Calculated properties

Calculations on a substitutional O impurity at the B site in perovskite-type LaRh₃B (25% O doping) with r2SCAN yield a lattice parameter along the a axis of 4.269 Å, a mean distance between the dopant and its 6 nearest neighbours of 2.182 Å and a per-atom volume change ΔV/V_0 of 0.770 %.
Calculations on CaPbTi2O6 (Pmm2) with PBEsol yield a lattice parameter along the a axis of 3.763 Å, a lattice constant b of 7.597 Å and a unit-cell edge length c of 4.394 Å.
In experiments on TaS2 (P63/mmc), a = 3.316, c = 12.07 Å and the density is 6.86 g/cm³ (hexagonal). Calculations on 2H-tantalum disulphide (P6₃/mmc) with r2SCAN+D3(BJ) yield a lattice parameter along the a axis of 3.319 Å, a unit-cell edge length c of 12.10 Å, a crystal density of 7.050 g/cm³, a mean NN distance of 2.466 Å and an average interlayer distance d of 6.050 Å.
With PBEsol, we obtain for a substitutional Zn impurity at the Ag site in BaIrAgIn₂ (I4mm) (1 in every 5 substituted) a lattice parameter along the a axis of 4.542 Å, a unit-cell edge length c of 11.77 Å, a mean distance between the dopant and its 5 nearest neighbours of 2.834 Å and a per-atom volume change ΔV/V_0 of -0.403 %.
In experiments on Si (Cmcm), a = 3.818, b = 10.692, c = 12.637 Å (powder X-ray diffraction, on the paper's own axes). With PBEsol, we obtain for open-framework elemental silicon (Si24) (Cmcm) a lattice parameter along the a axis of 3.825 Å, a lattice constant b of 10.70 Å and a unit-cell edge length c of 12.65 Å.
Calculations on WTi3N4 (P-3m1) with LDA yield a lattice parameter along the a axis of 2.862 Å and a unit-cell edge length c of 10.66 Å.
With PBEsol, we obtain for a substitutional Ti impurity at the In site (site 2 of 2) in ordered In₀.₇₅Ga₀.₂₅P (Amm2) (1 in every 12 substituted) a lattice parameter along the a axis of 4.067 Å, a lattice constant b of 8.169 Å, a unit-cell edge length c of 11.47 Å, a mean distance between the dopant and its 4 nearest neighbours of 2.395 Å and a per-atom volume change ΔV/V_0 of -0.859 %.
Calculations on Br substituting for Cl in SrCl2 (Pnnm) (1 in 16) with PBEsol yield a lattice parameter along the a axis of 6.661 Å, a lattice constant b of 6.664 Å, a unit-cell edge length c of 4.458 Å, a mean distance between the dopant and its 3 nearest neighbours of 3.006 Å and a per-atom volume change ΔV/V_0 of 1.184 %.